Simulation summary

MgGeN2 in I-42d, (110) surface, 8.3 Å film by rev-vdW-DF2 => ionization potential 5.53 eV
BaZn2Bi2 in P-3m1, (10-11) slab, 10.8 Å thin film by r²SCAN => ionization potential 3.71 eV
monoclinic caesium tin chloride, (001) slab, 15.3 Å thin film by LDA => ionization potential 6.13 eV [measured: CsSnCl3 (Pm-3m): ionisation energy = 6.44 eV (film, UPS aligned with DFT DOS)]
ZnGaSnSb3 in Imm2, (010) slab, 8.9 Å thin film by BEEF-vdW => ionization potential 4.66 eV